- ordered WS1.5Se0.5 (P3m1), +1% axial strain in the [11-20] direction: LDA volume 17.8 Å³/atom
- ordered Hg0.5Cd0.5S0.5Te0.5 (R3m), at 2 GPa: Stillinger-Weber (force field) volume 27.9 Å³/atom
- B4 magnesium monoxide: PBE+D3(BJ) volume 11.9 Å³/atom [expt.: MgO (Fm-3m): volume = 9.35 Å³/atom (300 K, diffraction)]
- HfSc2O5 (Cmc21), -1.2% axial strain in the [100] direction: MACE-MPA-0 (machine-learned potential) volume 13.7 Å³/atom
- Sn2Ge2SeTe3 (Cm): PET-MAD-S 1.6 (machine-learned potential) volume 29.5 Å³/atom
- Rb4HCl3 (Imma): PBEsol volume 33.3 Å³/atom
- Ti3SrPb2O9 (Cmmm), at 4 GPa: r2SCAN volume 11.9 Å³/atom
- sulvanite VCu3S4: PBEsol volume 19.0 Å³/atom [expt.: volume = 19.59 Å³/atom (diffraction)]
- aluminum(III) oxide (Pna21), (001) in-plane biaxial strain of -2%: r²SCAN+D3(BJ)-ATM volume 8.7 Å³/atom [expt.: unstrained Al2O3 (Pna21): volume = 8.97 Å³/atom (diffraction)]
- Fe4CdB4Pb (Cmmm): PET-OMat-S (machine-learned potential) volume 11.3 Å³/atom
- FeVBaO4 (Cm): PBE+U volume 16.4 Å³/atom
- CdIn2SnO6 (P-6m2): MACE-MPA-0 (machine-learned potential) volume 14.4 Å³/atom
- TaNb2C3 (R32), -1.5% uniaxial strain along [0001]: PET-MAD-S 1.6 (machine-learned potential) volume 11.5 Å³/atom
- Zr3Sn2CGe4 (Imm2): PBEsol volume 25.1 Å³/atom
- ordered In0.5Ga0.5Se (P3m1), +3% axial strain in the [11-20] direction: PBEsol+D3(BJ) volume 25.6 Å³/atom
- WZrO5 (Pmc21): rev-vdW-DF2 volume 16.5 Å³/atom
- ordered Nb0.5Ta0.5C (P4/mmm): AM05 volume 10.9 Å³/atom
- LuLa5O9 (P3m1): PBE volume 16.0 Å³/atom
- ordered Nb0.5Ta0.5Al5 (P312): PET-OMat-S (machine-learned potential) volume 16.3 Å³/atom
- SnPbTe2 (R-3m): PBEsol+SOC volume 32.2 Å³/atom
- WFeLa3O9 (P63): PBE+U volume 15.2 Å³/atom
- rhombohedral TaBiBa2O6, (0001) in-plane biaxial strain of +1%: MACE-MPA-0 (machine-learned potential) volume 16.5 Å³/atom
- GaAlAs2 (Cm): MACE-MPA-0+D3(BJ) (machine-learned potential) volume 22.9 Å³/atom
- NbTaCN (Pm), (001) in-plane biaxial strain of -1%: PW91 volume 11.1 Å³/atom